| compound | symmetry | case | theory | result | measured |
|---|---|---|---|---|---|
| Ti4C3O | R-3m | - | r2SCAN | lattice parameter a 3.067 Å; length of lattice vector c 29.92 Å; D_calc 4.978 g cm⁻³; ⟨dNN⟩ 2.115 Å; minimum interatomic distance 2.065 Å | - |
| SC16 GaAs | Pa-3 | C substituting for As, 12.5% C | r2SCAN | lattice parameter a 6.796 Å; ⟨dNN⟩ (dopant site, 4-fold coordination) 2.040 Å; change in cell volume per atom -7.079 % | - |
| stannite Cu2CdSnS4 | I-42m | Ag substituting for Cu, 1 in 8 | r2SCAN | lattice parameter a 5.617 Å; length of lattice vector c 10.95 Å; ⟨dNN⟩ (dopant site, 4-fold coordination) 2.513 Å; change in cell volume per atom 1.807 % | - |
| ordered NbWGe1.5Si2.5 | Pmm2 | point defect As_Ge (site 2 of 3), 1/6 substitution | r2SCAN | lattice parameter a 4.648 Å; b lattice parameter 4.651 Å; length of lattice vector c 8.096 Å; ⟨dNN⟩ (dopant site, 10-fold coordination) 2.699 Å; change in cell volume per atom 0.054 % | - |
| Zr3AlCN | P-3m1 | point defect Ta_Zr (next to 3 C), 1/18 substitution | r2SCAN | lattice parameter a 3.280 Å; length of lattice vector c 19.67 Å; ⟨dNN⟩ (dopant site, 3-fold coordination) 2.138 Å; change in cell volume per atom -1.220 % | - |
| Zr2TiSnTe8 | P2/m | I substituting for Te (next to 1 Sn, 1 Ti and 1 Zr), 1 in 16 | r2SCAN+D3(BJ) | lattice parameter a 6.620 Å; b lattice parameter 8.102 Å; length of lattice vector c 6.960 Å; ⟨dNN⟩ (dopant site, 3-fold coordination) 3.034 Å; change in cell volume per atom 1.662 % | - |
| alpha-GeSe | Pnma | Co substituting for Ge, 1 in 16 | r2SCAN+rVV10 | lattice parameter a 11.01 Å; b lattice parameter 3.798 Å; length of lattice vector c 4.543 Å; ⟨dNN⟩ (dopant site, 3-fold coordination) 2.359 Å; change in cell volume per atom -0.203 % | - |
| La4GeAs2 | I-42d | point defect In_Ge, 1/4 substitution | r2SCAN | lattice parameter a 9.342 Å; length of lattice vector c 9.295 Å; ⟨dNN⟩ (dopant site, 8-fold coordination) 3.317 Å; change in cell volume per atom 1.473 % | - |
| Ru2CoAl3 | P-3m1 | point defect Ag_Ru, 1/12 substitution | r2SCAN | lattice parameter a 4.160 Å; length of lattice vector c 5.114 Å; ⟨dNN⟩ (dopant site, 8-fold coordination) 2.662 Å; change in cell volume per atom 0.822 % | - |
| Sn2ZrF8 | C2/m | point defect Au_Sn, 1/6 substitution | rVV10 | lattice parameter a 10.24 Å; b lattice parameter 7.650 Å; length of lattice vector c 4.979 Å; ⟨dNN⟩ (dopant site, 5-fold coordination) 2.348 Å; change in cell volume per atom -1.608 % | - |
| Nb4Rh5As5 | I-4 | point defect Sb_As (8-fold site), 1/15 substitution | r2SCAN | lattice parameter a 9.358 Å; length of lattice vector c 5.950 Å; ⟨dNN⟩ (dopant site, 8-fold coordination) 2.836 Å; change in cell volume per atom 0.847 % | - |
| cubic AlSb | - | - | r2SCAN | lattice parameter a 6.177 Å; D_calc 4.191 g cm⁻³; ⟨dNN⟩ 2.675 Å; mean Sb–neighbor distance (4 nearest neighbors) 2.675 Å | a = 6.136 Å (sphalerite, 298 K), density = 4218 kg/m³ (298 K) |
| Hf3Ge2 | P4/mbm | point defect Ti_Ge, 1/12 substitution | r2SCAN | lattice parameter a 7.178 Å; length of lattice vector c 3.670 Å; ⟨dNN⟩ (dopant site, 9-fold coordination) 2.815 Å; change in cell volume per atom 0.824 % | - |
| Nb3Ru | Fm-3m | Ti substituting for Nb (next to 8 Nb), 1 in 24 | r2SCAN | lattice parameter a 6.425 Å; ⟨dNN⟩ (dopant site, 8-fold coordination) 2.792 Å; change in cell volume per atom -0.289 % | - |
| Nb6CP2 | C2/m | - | r2SCAN | lattice parameter a 10.44 Å; b lattice parameter 3.349 Å; length of lattice vector c 7.825 Å | - |
| Zr2Fe2In | P4/mbm | - | r2SCAN | lattice parameter a 7.243 Å; length of lattice vector c 3.449 Å | - |
| YAuBi2 | P4/mmm | - | r2SCAN | lattice parameter a 4.911 Å; length of lattice vector c 4.268 Å | - |
| 15R-SiC | - | point defect Nb_Si (site 2 of 5), 1/20 substitution | r2SCAN | lattice parameter a 3.101 Å; length of lattice vector c 38.02 Å; ⟨dNN⟩ (dopant site, 4-fold coordination) 2.049 Å; change in cell volume per atom 2.169 % | - |
| ordered Mg0.75Zn0.25O | Imm2 | point defect Cd_Zn, 1/4 substitution | r2SCAN | lattice parameter a 3.510 Å; b lattice parameter 17.05 Å; length of lattice vector c 6.064 Å; ⟨dNN⟩ (dopant site, 5-fold coordination) 2.193 Å; change in cell volume per atom 2.500 % | - |
| TiMoC | R3m | point defect Cr_Mo (site 2 of 2), 1/8 substitution | r2SCAN | lattice parameter a 5.927 Å; length of lattice vector c 14.77 Å; ⟨dNN⟩ (dopant site, 3-fold coordination) 1.969 Å; change in cell volume per atom -1.257 % | - |
| Ca2CuO2Cl2 | I4/mmm | - | r2SCAN | lattice parameter a 3.838 Å; length of lattice vector c 15.30 Å; D_calc 3.632 g cm⁻³; ⟨dNN⟩ 2.320 Å; minimum interatomic distance 1.919 Å | a = 3.868, c = 15.032 Å (single crystal, 293 K, single-crystal X-ray diffraction) |
| ScRh3Si7 | R-3c | point defect Ga_Si (9-fold site), 1/28 substitution | r2SCAN | lattice parameter a 7.542 Å; length of lattice vector c 19.63 Å; ⟨dNN⟩ (dopant site, 9-fold coordination) 2.619 Å; change in cell volume per atom 0.393 % | - |
| wolframite-type ScNbO4 | P2/c | S substituting for O (next to 1 Nb and 2 Sc), 1 in 16 | PBEsol | lattice parameter a 4.922 Å; b lattice parameter 5.722 Å; length of lattice vector c 5.114 Å; ⟨dNN⟩ (dopant site, 3-fold coordination) 2.424 Å; change in cell volume per atom 4.081 % | - |
| ordered PbSe0.375Te0.625 | Pmm2 | - | HSE06 | lattice parameter a 4.518 Å; b lattice parameter 9.036 Å; length of lattice vector c 12.94 Å | - |
| CaYRh4Ge4 | Cmmm | point defect Ir_Rh, 1/12 substitution | r2SCAN | lattice parameter a 5.840 Å; b lattice parameter 5.841 Å; length of lattice vector c 10.33 Å; ⟨dNN⟩ (dopant site, 4-fold coordination) 2.447 Å; change in cell volume per atom 0.053 % | - |
| ordered BeSn0.5Si0.5As2 | I-4 | point defect Mg_Be (site 2 of 2), 1/10 substitution | r2SCAN | lattice parameter a 5.521 Å; length of lattice vector c 11.02 Å; ⟨dNN⟩ (dopant site, 4-fold coordination) 2.551 Å; change in cell volume per atom 2.123 % | - |
| Ge3N4 | I41/amd | point defect Pt_Ge (6-fold site), 1/12 substitution | r2SCAN | lattice parameter a 5.844 Å; length of lattice vector c 8.257 Å; ⟨dNN⟩ (dopant site, 6-fold coordination) 2.052 Å; change in cell volume per atom 1.422 % | - |
| FeGe2 | I4/mcm | Mg substituting for Ge, 1 in 16 | PBEsol | lattice parameter a 5.845 Å; length of lattice vector c 4.863 Å; ⟨dNN⟩ (dopant site, 15-fold coordination) 2.874 Å; change in cell volume per atom 0.999 % | - |
| CdZn5S5Se | Cm | - | r2SCAN | lattice parameter a 17.01 Å; b lattice parameter 3.878 Å; length of lattice vector c 7.828 Å | - |
| Co2Ge | P4/nmm | - | PBEsol | lattice parameter a 3.491 Å; length of lattice vector c 5.828 Å | - |
| CsZnBr3 | C2/m | - | HSE06 | lattice parameter a 12.74 Å; b lattice parameter 10.29 Å; length of lattice vector c 5.887 Å; D_calc 3.771 g cm⁻³; ⟨dNN⟩ 2.673 Å; angle between the a and c axes of the conventional cell 91.75 ° | - |
| HfO2 | Pbcn | N substituting for O, 1 in 16 | r2SCAN | lattice parameter a 4.904 Å; b lattice parameter 5.775 Å; length of lattice vector c 5.247 Å; ⟨dNN⟩ (dopant site, 3-fold coordination) 2.145 Å; change in cell volume per atom 1.061 % | - |